Calculated properties

formula & symmetry & case & theory & volume [Å³/atom] & experiment \\
\hline
La2Fe4Ge3Si & Amm2, No. 38 & - & r²SCAN & 18.1 & - \\
K2AgMg4Ga4NOF24 & Pm, No. 6 & - & r²SCAN & 14.4 & - \\
Pr2Cd3Sb4 & Cm & no spin & r2SCAN+rVV10 & 30.7 & - \\
ScNi3 & Pm-3m & - & r2SCAN+rVV10 & 12.2 & - \\
Eu2Y2Se5 & C2/m & - & r²SCAN & 29.6 & - \\
Ga2GeO5 & R-3m, No. 166 & - & r²SCAN & 12.3 & - \\
Y3Sc(OH)12 & Pm & - & r2SCAN+rVV10 & 8.2 & - \\
HfSe & P63/mmc, No. 194 & - & r2SCAN+rVV10 & 19.5 & - \\
In2SbTe2 & C2/m, No. 12 & - & r2SCAN+rVV10 & 32.4 & - \\
BaBiSbSe2 & P4/nmm & - & r²SCAN & 31.9 & - \\
CoVO3 & P-1 & - & r2SCAN+U & 10.1 & - \\
W2RuC & P-6m2, No. 187 & - & r²SCAN & 12.7 & - \\
ZnHfN & P3m1, No. 156 & - & r²SCAN & 14.0 & - \\
Na2Si2O5·10H2O & C2, No. 5 & spin-unpolarized & r2SCAN+rVV10 & 8.1 & - \\
indium(II) telluride & Pnnm, No. 58 & - & r2SCAN+rVV10 & 31.6 & InTe (Fm-3m): volume 29.22 Å³/atom (diffraction) \\
LuFe2SiC & Cmcm, No. 63 & - & r²SCAN & 13.0 & - \\
CsNa2SbSe4 & I-42m, No. 121 & - & r2SCAN+rVV10 & 32.9 & - \\
Sr4O2(SO4)S & P1, No. 1 & - & r²SCAN & 17.5 & - \\
tantalum oxide nitride & Pca21, No. 29 & - & HSE06 & 10.3 & TaON (P21/c): volume 10.66 Å³/atom (diffraction) \\
K4SrCr3O12 & P-3, No. 147 & - & HSE06 & 18.1 & - \\
cryolite-type Na3CuF6 & - & - & r²SCAN & 11.9 & - \\
CrVF8 & P-1 & - & r2SCAN+U+rVV10 & 13.2 & - \\
AgCuRhTiO4 & P2/m, No. 10 & - & r2SCAN+U & 13.1 & - \\
Cu2MoO6 & C2, No. 5 & - & r²SCAN & 14.3 & - \\